| Crystal | Space group | Theory | Enthalpy of formation [eV/atom] | experiment |
|---|---|---|---|---|
| BaSc2Se4 | Pnma, no. 62 | r²SCAN | -2.12 | - |
| RhBO3 | P21/m, no. 11 | r²SCAN | -1.54 | - |
| TaNiGa | Pnma | r²SCAN | -0.35 | - |
| ReN2 | Pa-3 | r²SCAN | 0.59 | - |
| Na2RuNbO6 | I212121, no. 24 | r²SCAN | -1.97 | - |
| ordered GaSe0.5S0.5 | Pmn21, no. 31 | r2SCAN+rVV10 | -0.64 | - |
| Pr2NiO4 | I4/mmm, no. 139 | r²SCAN | -2.86 | - |
| SrYNiGa3 | I-4m2, no. 119 | r²SCAN | -0.60 | - |
| HfTa2C3 | Immm, no. 71 | r²SCAN | -0.85 | - |
| Bi2S3 | P-3c1 | r2SCAN+rVV10 | -0.41 | Bi2S3 (Pnma): formation enthalpy = -143.1 kJ/mol, or -0.2966 eV/atom (298 K, tabulated standard enthalpy of formation) |
| K7Ga9S16 | P1, no. 1 | r2SCAN+rVV10 | -1.16 | - |
| YMg3(AsO4)(SO4)3 | P-4m2, no. 115 | r²SCAN | -2.17 | - |
| BiRh2Te3 | Pc, no. 7 | r²SCAN | -0.42 | - |
| Fe2CoPd3 | P4/mmm | r²SCAN | -0.13 | - |
| Zn2P2S6 | C2/m, no. 12 | r2SCAN+rVV10 | -0.53 | - |
| PbGe2O6 | P-31m, no. 162 | r²SCAN | -1.54 | - |
| RaRhAl4 | P4/nbm, no. 125 | r²SCAN | -0.31 | - |
| Mg15TiV4O20 | P21/m, no. 11 | r2SCAN+U | -2.83 | - |
| LuY4Co4Al3 | Pmc21, no. 26 | r²SCAN | -0.24 | - |
| InS | Cm, no. 8 | r2SCAN+rVV10 | -0.67 | InS (Pnnm): formation enthalpy = -133.9 kJ/mol (298 K) |
| Ti2V10W3Ag5 | P4/nmm, no. 129 | r²SCAN | -0.03 | - |
| Tl2Zn5Te6 | Pm | r2SCAN+rVV10 | -0.46 | - |
| rock-salt SrTe | Fm-3m, no. 225 | r²SCAN | -2.04 | - |
| ordered Mg0.25Zn0.75Se | I-42m, no. 121 | r2SCAN+rVV10 | -0.97 | - |
| Ca2SiS4 | Pnma, no. 62 | r²SCAN | -1.77 | - |
| Cu4Pt5IrTe11I4 | C2/m, no. 12 | r2SCAN+rVV10 | -0.27 | - |
| LiB6C | Amm2, no. 38 | r²SCAN | -0.27 | - |
| Y7AlSi8O28 | P2, no. 3 | PBE0 | -3.32 | - |
| Fe3CoB8 | Pm, no. 6 | r²SCAN | -0.10 | - |
| hcp Al | P63/mmc | r²SCAN | 0.04 | - |
| W18MoNS34 | P3m1, no. 156 | r2SCAN+rVV10 | -0.80 | - |
| Ca5Mg4(AsO4)6 | I4122 | r²SCAN | -2.40 | - |